Simulation summary

| Crystal | Symmetry | Case | Method | Theoretical smallest direct gap [eV] | experiment |
|---|---|---|---|---|---|
| ordered In0.5Ga0.25Al0.25Sb0.25As0.75 | Pmm2 | uniaxially strained by -1% along [010] | HSE06 | 0.935 | - |
| cubic perovskite TiSrO3 | - | uniaxially strained by -1.2% along [111] | PBE+U | 2.348 | unstrained TiSrO3 (perovskite, Pm-3m): smallest direct gap 3.75 eV (ellipsometry) |
| InGaS2 | P-6m2 | - | GW (G0W0@PBE) | 1.885 | - |
| ordered Cd0.25Zn0.75O | Imm2 | - | PBEsol | 0.408 | Cd0.25Zn0.75O (alloy, P63mc): band gap 2.46 eV (film, near-band-edge luminescence) |